GFN1-xTB (tight binding) gives hexagonal In3PAs2 in P63mc, hexagonal an average volume per atom of 27.5 Å³/atom. rVV10 gives black P in Cmce (-0.75% uniaxial strain along [100]) an average volume per atom of 20.4 Å³/atom. Experiment gives unstrained P (Cmce) a volume of 19.03 Å³/atom (293 K, diffraction). HISS gives tetragonal Ga3N2P in I-4m2, tetragonal an average volume per atom of 13.7 Å³/atom. vdW-DF3-opt2 gives monoclinic SrSe2 in C2/c, monoclinic an average volume per atom of 28.5 Å³/atom. r2SCAN meta-GGA gives hexagonal CSi3 in P-6m2, hexagonal an average volume per atom of 14.8 Å³/atom. r²SCAN+rVV10 predicts that α-SnS (3 GPa) has an average volume per atom of 22.7 Å³/atom. Measurements on SnS (Pnma) at ambient pressure find a volume of 24.19 Å³/atom (diffraction). MACE-MPA-0 (machine-learned potential) predicts that Li4Cu in I4/mmm has an average volume per atom of 16.8 Å³/atom. GGA-PBEsol predicts that monoclinic Cs2ScGaTe4 in C2, monoclinic has an average volume per atom of 40.6 Å³/atom. CHGNet 0.3.0 (machine-learned potential) gives MoAlB MAB phase (remark: doubtful: it relaxed to a cell whose proportions differ from the given one's by over 8%) an average volume per atom of 12.1 Å³/atom. Experiment gives it a volume of 11.61 Å³/atom (diffraction). r²SCAN-L predicts that orthorhombic MoRh2Zn in Pmmm, orthorhombic has an average volume per atom of 14.3 Å³/atom. r2SCAN meta-GGA gives hexagonal CaCuSi2 in P63/mmc, hexagonal an average volume per atom of 18.3 Å³/atom. PET-OMat-S (machine-learned potential) predicts that trigonal LuAl2Si2 in P-3m1, trigonal (+0.8% (0001) biaxial strain) has an average volume per atom of 19.7 Å³/atom. mBEEF predicts that rhombohedral LaNiCu2 in R-3m, rhombohedral has an average volume per atom of 18.0 Å³/atom. HSE06 hybrid DFT gives Ta4SiCN2 in Pmm2 an average volume per atom of 12.3 Å³/atom. HSE12s+SOC predicts that Rb2PtS2 in Immm has an average volume per atom of 26.5 Å³/atom. Experiment gives it a volume of 26.33 Å³/atom (diffraction). rVV10 predicts that monoclinic ordered HgBr1.5I0.5 in Cm, monoclinic (1 GPa) has an average volume per atom of 31.8 Å³/atom.